{"compound": "monoclinic B3 N4 Sc1", "space_group": "Cm", "method": "GFN1-xTB (tight binding)", "bulk modulus B [GPa]": 99}
{"compound": "A15 V3Sn", "system": "-1.5% biaxial (111) strain at constant perpendicular cell length", "method": "HSE12s", "calculated band-gap energy [eV]": 0.0, "experiment": "unstrained V3Sn (Pm-3n): band gap 0 eV (a metal, no gap)"}
{"compound": "LaAlSe3", "space_group": "R-3c", "method": "MS1", "conduction-band effective mass [m_0]": 0.74}
{"compound": "8H-silicon carbide", "system": "under +5.4% shear between [11-20] and [1-100]", "method": "G0W0+BSE", "reflectance at 589 nm [%]": 21.19, "refractive index at 589 nm": 2.706, "experiment": "unstrained SiC (α, wurtzite, P63mc): refractive index 2.7 (at 420 nm, close to the bandgap wavelength)"}
{"compound": "trigonal Pb2 Pt2 Zn1", "space_group": "P-3m1", "system": "constrained to the Pt2ZnGa2 lattice", "method": "PET-OMat-S (machine-learned potential)", "bulk modulus B [GPa]": 288}
{"compound": "tetragonal B7 N5 P2", "space_group": "I-4m2", "method": "PBEsol", "ΔH_f [eV atom⁻¹]": -0.7}
{"compound": "monoclinic AgTaO3 (silver tantalate)", "space_group": "C2/m", "system": "at a pressure of 1.5 GPa", "method": "SCAN", "directional harmonic mean hole mass ⟨1/m_h*⟩⁻¹ [m_0]": 1.337}
{"compound": "SrCu2O3", "space_group": "Cmmm", "system": "+3% uniaxial strain along [001], other dimensions held", "method": "HSE06", "calculated band-gap energy [eV]": 0.0}